{"compound": "Ba₃Lu₂Se₆", "space_group": "I4/mmm", "method": "MACE-MPA-0 (machine-learned potential)", "volume [Å³ per atom]": 33.6}
{"compound": "dinickel phosphide", "space_group": "I4/mcm", "method": "PBEsol", "volume [Å³ per atom]": 11.2, "measured": "Ni2P (P-62m): volume 11.17 Å³/atom (diffraction)"}
{"compound": "PtCo3Al4", "space_group": "P4/mmm", "system": "-0.75% uniaxial strain along [110]", "method": "r2SCAN", "volume [Å³ per atom]": 12.0}
{"compound": "C₅₂H₃₂N₆", "space_group": "P1̄", "system": "pressure: 0.5 GPa", "method": "rVV10", "remark": "doubtful: the cell isn't fully relaxed", "volume [Å³ per atom]": 9.8, "measured": "C52H32N6 (P-1) at ambient pressure: volume 10.63 Å³/atom (295 K, diffraction)"}
{"compound": "Co₈NiAg", "space_group": "P3m1", "system": "ε_biax = +3% in the (112̄0) plane", "method": "SevenNet-0 (machine-learned potential)", "volume [Å³ per atom]": 12.2}
{"compound": "Ni₃N₂", "space_group": "R3̄c", "method": "vdW-DF-cx", "volume [Å³ per atom]": 9.2}
{"compound": "Al₂GaP₂As", "space_group": "I4mm", "method": "PBEsol", "volume [Å³ per atom]": 16.9}
{"compound": "AgCd₂AlS₄", "space_group": "I4̄2m", "method": "TPSSh", "volume [Å³ per atom]": 23.6}
{"compound": "Li4SnSiS6", "space_group": "P1", "method": "HSE06", "volume [Å³ per atom]": 20.8}
{"compound": "CaNi₂GeSi", "space_group": "P4/nmm", "method": "PBEsol", "volume [Å³ per atom]": 15.3}
{"compound": "Na₄Li₄HfSnO₈", "space_group": "P1̄", "method": "MACE-MPA-0 (machine-learned potential)", "volume [Å³ per atom]": 12.5}
{"compound": "Hf2ZrTaW4Si4", "space_group": "Amm2", "method": "PET-MAD-S 1.6 (machine-learned potential)", "volume [Å³ per atom]": 15.7}
{"compound": "Co₂Pd₃Fe", "space_group": "Pmm2", "method": "MACE-MPA-0 (machine-learned potential)", "volume [Å³ per atom]": 13.6}
{"compound": "Ru₃Si", "space_group": "Fm3̄m", "method": "PBEsol", "volume [Å³ per atom]": 13.3}
{"compound": "KBe4As3", "space_group": "P4/mmm", "method": "HSE06", "volume [Å³ per atom]": 17.4}
{"compound": "ε-Ti2N", "space_group": "P42/mnm", "system": "+1.2% biaxial strain in the (110) plane", "method": "SevenNet-l3i5 (machine-learned potential)", "volume [Å³ per atom]": 12.6, "measured": "unstrained Ti2N (P42/mnm): volume 12.37 Å³/atom (diffraction)"}